Calculated properties

Task: estimate the LDA result for Cd2 F6 Hg1 in P-3m1 ((0001) biaxial strain, ε = +3%).
Answer: conduction-band effective mass 0.35 m_0

Task: estimate the optB88-vdW result for BaSnO2 in P4mm.
Answer: shear modulus (VRH average) 24.63 GPa, Hill Young's modulus EH 63.93 GPa, single-crystal elastic constant C11 96.96 GPa, single-crystal elastic constant C12 69.81 GPa and single-crystal elastic constant C13 41.86 GPa

Task: estimate the PET-OMAD-S (machine-learned potential) result for B1 Ga4 In1 N6 in Cm.
Answer: mean atomic volume 11 Å³/atom

Task: estimate the PBE+U result for NaYFe6O8 in R-3.
Answer: enthalpy of formation -1.8 eV/atom

Task: estimate the r²SCAN+rVV10 result for Mo1 O4 Zr1 in P2_1.
Answer: near-Fermi-level density of states (DOS, window half-width ≈ 0.4 eV) 0.386 states/eV per atom

Q: What does MACE-MPA-0 (machine-learned potential) give for Hf1 N6 V2 Zr3 in P-3m1?
A: The single-crystal elastic constant C44 is 80.28 GPa, the Poisson's ratio (Hill) is 0.293, the speed of sound (longitudinal, polycrystalline) is 6.881 km/s, the shear sound speed (polycrystalline) is 3.721 km/s and the elastic-constant Debye temperature TD is 551.4 K.

Q: What does PBEsol give for a free-standing 2D crystal of In1 S1?
A: The calculated energy gap is 1.6 eV.

Q: What does SevenNet-0+D3(BJ) (machine-learned potential) give for alpha-Ga2O3?
A: The mean atomic volume is 10 Å³/atom.
Measurements on Ga2O3 (C2/m) find a volume of 10.44 Å³/atom (273 K, diffraction).

Q: What does PBE give for M'-YTaO4?
A: The mean atomic volume is 13 Å³/atom.
Experiment gives it a volume of 12.22 Å³/atom (diffraction).

Q: What does PBEsol give for Be1 Mg3 O4 in P3m1?
A: The enthalpy of formation is -2.6 eV/atom.

Q: What does PET-OMAD-S (machine-learned potential) give for Al3AsSb2 in I-4m2?
A: The lowest optical-branch frequency at the BZ center (negative for an imaginary mode) is 60.94 cm^-1.

Q: What does r2SCAN give for Ga1 Ru1 in Pnma (in the AuGa lattice)?
A: The near-Fermi-level density of states (DOS, window half-width ≈ 0.2 eV) is 1.266 states/eV per atom.